Computed values

CdZn3Se4 [Pmn21] by HSE06 → calculated band gap 2.10 eV [lab value: CdZn3Se4 (alloy, F-43m): band gap 2.46 eV (film, 15 K, photoluminescence)]
NaLiCrO4 [Cmcm] by r2SCAN+U → calculated band gap 2.97 eV
Cu2InAlSe2S2 [#1] by HSEsol → calculated band gap 1.77 eV
Ag2HgGeSe3S [#1] by r2SCANh → calculated band gap 1.20 eV
TaIr [#51] by r2SCAN → calculated band gap 0.00 eV
In2MoO6 [#150] by HSE06 → calculated band gap 3.39 eV
alpha-strontium metatantalate by an optimally tuned hybrid with spin-orbit coupling → calculated band gap 5.45 eV [lab value: band gap 4.4 eV (powder, diffuse-reflection absorption spectroscopy)]
WTeS [#164] by HSE06 → calculated band gap 0.75 eV